In the lab, SnTe (Fm-3m) shows a bulk modulus of 45.7 GPa (cubic, single crystal, 80 K, from single-crystal elastic constants). At the PBE level, rock-salt SnTe (Fm-3m, #225) shows a bulk modulus of 41 GPa. According to PET-OMAD-S (machine-learned potential), BaPd2PAs (P4mm) has a bulk modulus of 58 GPa. At the PET-OMAD-S (machine-learned potential) level, L12 Ag3Au (Pm-3m, #221) shows a bulk modulus of 123 GPa. When SnO2 (Pa-3) is measured, the bulk modulus is 307 GPa (powder, diamond-anvil X-ray diffraction). According to r²SCAN+rVV10, pyrite-type SnO2 (Pa-3) has a bulk modulus of 237 GPa.